First-principles data

| compound | symmetry | case | method | remark | result | experimental value |
|---|---|---|---|---|---|---|
| Ni2RuTi2Si5 | #107 | I4mm ordering, 69% unlike pairs | SevenNet-l3i5 (machine-learned potential) | doubtful: it relaxed to a cell whose proportions differ from the given one's by over 8% | average volume per atom 12.8 Å^3/atom | - |
| BiSb3Te3 | #166 | - | optPBE-vdW | - | ΔE_f -0.13 eV atom⁻¹ | - |
| gallium orthoarsenate | #14 | same cell size and shape as ScAsO4 | r2SCAN | - | mean nearest-neighbour distance 1.892 Å; ⟨d_NN⟩ (Ga site, 6-fold coordination) 2.048 Å | - |
| palmierite-type barium orthovanadate | - | -0.5% uniaxial deformation along [1-100] | PBEsol | - | optical transition energy (median) 7.433 eV; E_strained − E_unstrained 0.141 meV atom⁻¹; uniaxial stress (tension positive) -0.404 GPa | - |
| Co4Ir | #12 | -0.8% uniaxial deformation along [100] | PBEsol+DMFT | - | theoretical band gap 0.00 eV | - |
| monoclinic AlNbO4 | C2/m | - | PET-MAD-S 1.6 (machine-learned potential) | - | average volume per atom 11.8 Å^3/atom | - |
| A15 IrV3 | #223 | under +3% shear between [110] and [001] | rMGGAC | doubtful: the run may have ended in a false, metastable or unconverged electronic or spin state | D(E) averaged from about 0.2 eV below to about 0.2 eV above E_F 0.619 states/eV per atom | - |
| NiCo2Fe | #123 | - | EAM (force field) | - | arithmetic mean of the Voigt and Reuss shear moduli 57.12 GPa; modulus of elasticity (Hill average) 153.2 GPa; elastic stiffness c11 191.9 GPa; elastic stiffness c12 144.8 GPa; elastic stiffness c13 146.6 GPa; elastic stiffness c33 190.1 GPa | - |
| theta-tantalum mononitride | #187 | -2.4% isotropic strain within the (10-10) plane | PBEsol | - | average volume per atom 10.3 Å^3/atom | unstrained TaN (P-6m2): volume = 10.78 Å³/atom (diffraction) |
| BaNaP | #216 | - | HSE06+BSE | - | binding energy of the lowest zero-momentum exciton 0.402 eV | - |
| Sc2Si4O11 | P-1 | - | SevenNet-l3i5+D3(BJ) (machine-learned potential) | - | ΔE_f -2.93 eV atom⁻¹ | - |
| Al5W2Ta | #123 | - | PET-MAD-S 1.6 (machine-learned potential) | - | average volume per atom 15.5 Å^3/atom | - |